{"compound": "beta-InGaO3", "method": "HSE06@PBE", "calculated E_gap [eV]": 2.74, "experiment": "band gap 3.3 eV (β-Ga2O3 type, approximate)"}
{"compound": "MoSeTe", "system": "atomically thin sheet", "method": "PBE+SOC", "remark": "doubtful: the gap is so narrow that the bands may be crossed or inverted", "calculated E_gap [eV]": 0.10}
{"compound": "SrZrFe4", "space_group": "F-43m", "system": "at 8 GPa", "method": "GGA-PBE", "cell length a [Å]": 7.118, "crystal density [g/cm³]": 7.407, "average nearest-neighbor distance ⟨dNN⟩ [Å]": 2.654, "smallest first-neighbour distance of strontium [Å]": 2.952, "longest Sr–neighbour distance in the first coordination sphere [Å]": 3.082, "relative volume variation [%]": -7.666}
{"compound": "In2Ga3AlSb6", "space_group": "Cm", "method": "revPBE", "remark": "doubtful: it includes the strain energy of another functional's geometry", "heat of formation [eV per atom]": -0.16}
{"compound": "lithium niobite (LiNbO2)", "method": "AM05", "remark": "doubtful", "electron band mass [m_e]": 1.68}
{"compound": "Ga2PAs", "space_group": "R3m", "method": "PET-OMAD-S (machine-learned potential)", "heat of formation [eV per atom]": -0.35}
{"compound": "PbSe", "system": "atomically thin sheet, +1% biaxial strain in its plane", "method": "LAK", "electron band mass [m_e]": 0.15}
{"compound": "wurtzite BeTe", "system": "-2.25% biaxial strain in the (0001) plane", "method": "GGA-PBEsol", "εzz (z normal to the (0001) plane) [%]": 0.782}
{"compound": "zinc-blende AlAs", "space_group": "F-43m", "method": "HSE06@PBE", "calculated E_gap [eV]": 2.10, "experiment": "band gap 2.16 eV (approximate)"}
{"compound": "Rb2PbCdI6", "space_group": "P4/mmm", "method": "r²SCAN", "remark": "doubtful: it includes the strain energy of another functional's geometry", "heat of formation [eV per atom]": -1.21}
{"compound": "rock-salt ScSe", "space_group": "Fm-3m", "method": "DFT-LDA", "volume per atom [Å³ per atom]": 19.1, "experiment": "volume 20.09 Å³/atom (diffraction)"}
{"compound": "HfVN2", "space_group": "P4/mmm", "system": "spins alternating (110) planes", "method": "HSE", "magnetic moment per atom [μ_B/atom]": 0.00}